When trigonal iron diselenide (space group P-3m1) is calculated with LDA (remark: not the ground state; doubtful: it includes the strain energy of another functional's geometry), the formation energy is -0.3 eV/atom. In experiments on FeSe2 (phase not stated), the formation enthalpy is -108.7 kJ/mol (298.15 K, derived from measured decomposition enthalpy at 857 K, decomposition calorimetry). We ran PET-MAD-S 1.6 (machine-learned potential) on rock-salt GeC (space group Fm-3m) and found that its formation energy is 1.3 eV/atom. When γ-silicon nitride is calculated with LDA, the formation energy is -1.4 eV/atom. Measurements on it find a formation enthalpy of -776 kJ/mol (powder, oxide melt drop solution calorimetry). When HgSbS2 (space group R-3m) is calculated with PBEsol (remark: doubtful: it includes the strain energy of another functional's geometry), the formation energy is -0.1 eV/atom. We ran revPBE on tetragonal ZrMoNiSi2 (zirconium molybdenum nickel silicide) (space group I-4m2) (remark: doubtful: it includes the strain energy of another functional's geometry) and found that its formation energy is -0.5 eV/atom. We ran r²SCAN+D3(BJ) on monoclinic Sb4S3Te3 (space group C2/m) (remark: doubtful: it includes the strain energy of another functional's geometry) and found that its formation energy is -0.2 eV/atom. When trigonal Ti3SSe5 (space group P3m1) is calculated with MACE-MPA-0 (machine-learned potential) (remark: doubtful: it includes the strain energy of another functional's geometry), the formation energy is -1.1 eV/atom. When monoclinic NbPt2S6 (niobium platinum sulfide) (space group C2/m) is calculated with PET-OMat-S (machine-learned potential) (remark: doubtful: it includes the strain energy of another functional's geometry), the formation energy is -0.5 eV/atom. We ran PBE on trigonal Cu2SnF6 (copper tin fluoride) (space group P-31m) and found that its formation energy is -1.8 eV/atom. We ran PBEsol on Pt3Cu (space group Pmmm) and found that its formation energy is -0.1 eV/atom. We ran SevenNet-l3i5 (machine-learned potential) on trigonal In-Ni-Sn compound In2NiSn (space group P3m1) and found that its formation energy is 0.0 eV/atom. When WRe3Se5Te3 (space group P3m1) is calculated with r²SCAN (remark: doubtful: it includes the strain energy of another functional's geometry), the formation energy is -0.1 eV/atom.